DFT results

Formula  Symmetry  System  Functional  Result  lab value
WSeTe  -  ultrathin sheet, parallel-stacked bilayer with Te in the hollow position  PBE+D3(BJ)  lattice constant a 3.388 Å; mean distance to the nearest neighbour 2.603 Å; height between the outermost atoms 10.13 Å; spacing of the two layers' centres 6.622 Å  -
titanium(IV) selenide  -  ultrathin sheet, 2L, θ = 0°, Se aligned over a deeper Se atom  PBE+D3(BJ)  lattice constant a 3.477 Å; mean distance to the nearest neighbour 2.543 Å; height between the outermost atoms 9.075 Å; spacing of the two layers' centres 5.939 Å  -
W$_{2}$S$_{3}$Se  P3m1, trigonal  -  PBE+D3(BJ)  lattice constant a 3.184 Å; lattice constant c 12.29 Å; density 8.352 g/cm³; mean distance to the nearest neighbour 2.430 Å; mean distance from W to its 6 nearest neighbours 2.440 Å  -
tantalum disulphide  -  ultrathin sheet, parallel-stacked bilayer with S in the hollow position  PBE+D3(BJ)  lattice constant a 3.306 Å; mean distance to the nearest neighbour 2.469 Å; height between the outermost atoms 9.118 Å; spacing of the two layers' centres 5.980 Å  -
gadolinium(III) nitride  Fm$\bar{3}$m, cubic  -  GGA-PBEsol  lattice constant a 4.925 Å; density 9.525 g/cm³; mean distance to the nearest neighbour 2.462 Å; mean distance from N to its 6 nearest neighbours 2.462 Å  a = 4.98 Å, density 9.1 g/cm³ (NaCl type)
vacancy-ordered double perovskite Cs2SnCl6  Fm-3m  -  r²SCAN  lattice constant a 10.46 Å; density 3.469 g/cm³; mean distance to the nearest neighbour 2.731 Å; mean distance from Cl to its nearest neighbour 2.454 Å  a = 10.37 Å (K2PtCl6 type (J1_1))
PdPtSe$_{4}$  P2/m, monoclinic  -  GGA-PBEsol  lattice constant a 4.778 Å; lattice constant b 3.758 Å; lattice constant c 6.518 Å; density 8.759 g/cm³; mean distance to the nearest neighbour 2.506 Å; β of the conventional cell 90.25 °  -
LaGeSn  I$\bar{4}$m2, tetragonal  -  GGA-PBE  lattice constant a 4.335 Å; lattice constant c 17.76 Å; density 6.573 g/cm³; mean distance to the nearest neighbour 2.885 Å; mean distance from La to its 12 nearest neighbours 3.492 Å  -
anti-rutile dititanium nitride  -  -  GGA-PBE  lattice constant a 4.954 Å; lattice constant c 3.034 Å; density 4.895 g/cm³; mean distance to the nearest neighbour 2.080 Å; mean distance from Ti to its 3 nearest neighbours 2.080 Å  a = 4.945, c = 3.034 Å (rutile), density 4.913 g/cm³ (X-ray density)
BiSbSeTe$_{2}$  -  ultrathin sheet, parallel bilayer, Te-on-Sb stacking  r²SCAN+D3(BJ)  lattice constant a 4.235 Å; mean distance to the nearest neighbour 3.010 Å; height between the outermost atoms 17.57 Å; spacing of the two layers' centres 10.42 Å  -
trigonal Pt2 S1 Se1 Te2  P3m1, no. 156  -  PBE+D3(BJ)  lattice constant a 3.886 Å; lattice constant c 9.684 Å; density 9.916 g/cm³; mean distance to the nearest neighbour 2.576 Å; mean distance from Pt to its 6 nearest neighbours 2.589 Å  -
2H-tungsten(IV) selenide  -  -  PBE+D3(BJ)  lattice constant a 3.279 Å; lattice constant c 12.79 Å; density 9.532 g/cm³; mean distance to the nearest neighbour 2.534 Å; mean distance from Se to its 3 nearest neighbours 2.534 Å  a = 3.282, c = 12.96 Å (2H hexagonal, quoted from earlier work), density 9.2 g/cm³ (hexagonal, 298 K)
Nb2AsP  Imm2  -  GGA-PBE  lattice constant a 3.384 Å; lattice constant b 3.432 Å; lattice constant c 11.59 Å; density 7.197 g/cm³; mean distance to the nearest neighbour 2.565 Å; mean distance from Nb to its 6 nearest neighbours 2.590 Å  -
nickelous bromide  -  ultrathin sheet  PBE+D3(BJ)  lattice constant a 3.639 Å; mean distance to the nearest neighbour 2.533 Å; height between the outermost atoms 2.829 Å  -
indium sesquitelluride  -  ultrathin sheet  PBE+D3(BJ)  lattice constant a 4.194 Å; mean distance to the nearest neighbour 2.922 Å; height between the outermost atoms 7.050 Å  -
SnAgNi$_{2}$  Fm$\bar{3}$m, cubic  -  GGA-PBEsol  lattice constant a 6.087 Å; density 10.13 g/cm³; mean distance to the nearest neighbour 2.636 Å; mean distance from Ni to its 8 nearest neighbours 2.636 Å  -
HfWN2  P-6m2  -  GGA-PBEsol  lattice constant a 2.919 Å; lattice constant c 5.838 Å; density 15.04 g/cm³; mean distance to the nearest neighbour 2.191 Å; mean distance from Hf to its 6 nearest neighbours 2.313 Å  -
rhombohedral Al1 Ga1 In2 O6  R3, no. 146  -  GGA-PBE  lattice constant a 5.257 Å; lattice constant c 13.78 Å; density 6.377 g/cm³; mean distance to the nearest neighbour 1.974 Å; mean distance from In to its 6 nearest neighbours 2.203 Å  -
ZrSeTe  -  ultrathin sheet  PBE+D3(BJ)  lattice constant a 3.758 Å; mean distance to the nearest neighbour 2.765 Å; height between the outermost atoms 3.547 Å  -
NbZrCN  R3m, rhombohedral  -  GGA-PBEsol  lattice constant a 3.186 Å; lattice constant c 15.67 Å; density 7.604 g/cm³; mean distance to the nearest neighbour 2.233 Å; mean distance from Nb to its 6 nearest neighbours 2.229 Å  -
Pt3Se4Te2  -  sheet, two layers, parallel, Se over Se  PBE+D3(BJ)  lattice constant a 3.857 Å; mean distance to the nearest neighbour 2.580 Å; height between the outermost atoms 28.37 Å; spacing of the two layers' centres 15.82 Å  -
HgGeSe$_{2}$  -  ultrathin sheet, 2L, parallel orientation, Se eclipsing Se  rev-vdW-DF2  lattice constant a 4.137 Å; mean distance to the nearest neighbour 2.624 Å; height between the outermost atoms 13.22 Å; spacing of the two layers' centres 8.374 Å  -
ZnSnSe$_{2}$  -  ultrathin sheet  PBE+D3(BJ)  lattice constant a 3.994 Å; mean distance to the nearest neighbour 2.564 Å; height between the outermost atoms 4.902 Å  -
Zn2AsBr  -  two-dimensional structure, two layers, parallel, Br over Zn  PBE+D3(BJ)  lattice constant a 4.122 Å; mean distance to the nearest neighbour 2.446 Å; height between the outermost atoms 10.43 Å; spacing of the two layers' centres 6.814 Å  -